At the DFT (r2SCAN) level, BiVCl6 [R-3] (-1% uniaxial strain along [0001]) shows a cell parameter a of 6.354 Å, a lattice constant c of 17.15 Å, a ρ of 3.925 g cm⁻³, an average nearest-neighbor distance ⟨d$_{NN}$⟩ of 2.431 Å, a minimum first-shell coordination distance d$_{min}$ of Bi of 2.737 Å and a distance from bismuth to the furthest atom in its first coordination sphere of 2.737 Å.

Measurements on NbI5 (P-1) find a = 7.591, b = 10.322, c = 6.977 Å (X-ray diffraction, on the paper's own axes). Measurements on NbI5 (monoclinic, P21/c) at ambient pressure find a density of 5.29 g/cm³ (single crystal). According to r2SCAN+D3(BJ), triclinic niobium pentaiodide (NbI$_{5}$) [P$\bar{1}$] (under 6 GPa) has a cell parameter a of 6.548 Å, a b of 7.128 Å, a lattice constant c of 9.696 Å, a ρ of 6.427 g cm⁻³, an average nearest-neighbor distance ⟨d$_{NN}$⟩ of 2.675 Å and a minimum first-shell coordination distance d$_{min}$ of Nb of 2.613 Å.

At the DFT (r2SCAN) level, NbV3O10 [P1] shows a cell parameter a of 5.460 Å, a b of 5.461 Å, a lattice constant c of 6.245 Å, a ρ of 3.806 g cm⁻³, an average nearest-neighbor distance ⟨d$_{NN}$⟩ of 1.723 Å and a minimum first-shell coordination distance d$_{min}$ of V of 1.596 Å.

Experiment gives unstrained WO3 (orthorhombic, Pbcn) a density of 7160 kg/m³ (298 K). At the hybrid DFT (HSE06) level, orthorhombic tungstic oxide [Pbcn] (+3.6% uniaxial strain parallel to [001]) shows a cell parameter a of 7.405 Å, a b of 7.723 Å, a lattice constant c of 7.828 Å, a ρ of 6.880 g cm⁻³, an average nearest-neighbor distance ⟨d$_{NN}$⟩ of 1.785 Å and a minimum first-shell coordination distance d$_{min}$ of W of 1.747 Å.

According to DFT (r2SCAN), orthorhombic Ti$_{2}$ZrBa$_{3}$O$_{9}$ [Amm2] has a cell parameter a of 4.089 Å, a b of 5.741 Å, a lattice constant c of 17.22 Å, a ρ of 6.103 g cm⁻³, an average nearest-neighbor distance ⟨d$_{NN}$⟩ of 2.156 Å and a minimum first-shell coordination distance d$_{min}$ of Zr of 2.045 Å.

At the DFT (r2SCAN) level, orthorhombic ZnRh$_{3}$ [Imm2] (-0.75% isotropic strain within the (100) plane) shows a cell parameter a of 2.738 Å, a b of 8.557 Å, a lattice constant c of 4.628 Å, a ρ of 11.46 g cm⁻³, an average nearest-neighbor distance ⟨d$_{NN}$⟩ of 2.616 Å and a minimum first-shell coordination distance d$_{min}$ of Zn of 2.616 Å.

According to DFT (r2SCAN), orthorhombic PbSnGe$_{4}$Si$_{10}$ [Amm2] (+1.5% isotropic strain within the (010) plane) has a cell parameter a of 8.123 Å, a b of 7.945 Å, a lattice constant c of 11.42 Å, a ρ of 4.041 g cm⁻³, an average nearest-neighbor distance ⟨d$_{NN}$⟩ of 2.414 Å and a minimum first-shell coordination distance d$_{min}$ of Pb of 2.625 Å.

According to hybrid DFT (HSE06), BeNaAgSiSe4 [I-4] (I-4 order with 100% unlike pairs) has a cell parameter a of 6.123 Å, a lattice constant c of 9.828 Å, a ρ of 4.361 g cm⁻³ and an average nearest-neighbor distance ⟨d$_{NN}$⟩ of 2.370 Å.

Experiment gives HfS2 (P-3m1) a density of 6.18 g/cm³ (pycnometry). At the r2SCAN+rVV10 level, HfS2 [R-3m] shows a cell parameter a of 3.625 Å, a lattice constant c of 35.59 Å, a ρ of 5.968 g cm⁻³ and an average nearest-neighbor distance ⟨d$_{NN}$⟩ of 2.537 Å.

At the DFT (r2SCAN) level, LiZrPdAl [P-43m] shows a cell parameter a of 6.363 Å, a ρ of 5.970 g cm⁻³ and an average nearest-neighbor distance ⟨d$_{NN}$⟩ of 2.743 Å.

According to r2SCAN+D3(BJ), orthorhombic In$_{2}$B$_{3}$N$_{4}$As [Imm2] (+3% isotropic strain within the (001) plane) has a cell parameter a of 2.778 Å, a b of 3.018 Å, a lattice constant c of 28.50 Å, a ρ of 5.462 g cm⁻³, an average nearest-neighbor distance ⟨d$_{NN}$⟩ of 1.773 Å and a minimum first-shell coordination distance d$_{min}$ of In of 2.081 Å.

According to DFT (r2SCAN), Co$_{6}$Ta$_{7}$ mu phase (under 1.5 GPa) has a cell parameter a of 4.925 Å, a lattice constant c of 25.99 Å, a ρ of 14.79 g cm⁻³, an average nearest-neighbor distance ⟨d$_{NN}$⟩ of 2.534 Å, a minimum first-shell coordination distance d$_{min}$ of Co of 2.405 Å and a distance from cobalt to the furthest atom in its first coordination sphere of 3.000 Å.

According to DFT (r2SCAN), rhombohedral Al$_{2}$NiCo$_{2}$ [R3m] has a cell parameter a of 3.988 Å, a lattice constant c of 12.68 Å, a ρ of 6.576 g cm⁻³ and an average nearest-neighbor distance ⟨d$_{NN}$⟩ of 2.435 Å.

According to hybrid DFT (HSE06), monoclinic Lu$_{2}$C$_{2}$N$_{4}$O [C2/c] (-1.5% isotropic strain within the (001) plane) has a cell parameter a of 12.46 Å, a b of 5.697 Å, a lattice constant c of 5.809 Å, a ρ of 7.388 g cm⁻³, an average nearest-neighbor distance ⟨d$_{NN}$⟩ of 1.562 Å and a minimum first-shell coordination distance d$_{min}$ of N of 1.218 Å.

At the hybrid DFT (HSE06) level, KAlSe2 [I-42d] (at 8 GPa) shows a cell parameter a of 7.044 Å, a lattice constant c of 7.529 Å, a ρ of 3.983 g cm⁻³, an average nearest-neighbor distance ⟨d$_{NN}$⟩ of 2.514 Å, a minimum first-shell coordination distance d$_{min}$ of K of 3.057 Å and a distance from potassium to the furthest atom in its first coordination sphere of 3.057 Å.

According to hybrid DFT (HSE06), tetragonal Sc$_{2}$Sr$_{2}$O$_{5}$ [P4/mmm] has a cell parameter a of 4.073 Å, a lattice constant c of 7.865 Å, a ρ of 4.393 g cm⁻³, an average nearest-neighbor distance ⟨d$_{NN}$⟩ of 2.180 Å, a minimum first-shell coordination distance d$_{min}$ of Sc of 1.959 Å and a distance from scandium to the furthest atom in its first coordination sphere of 2.063 Å.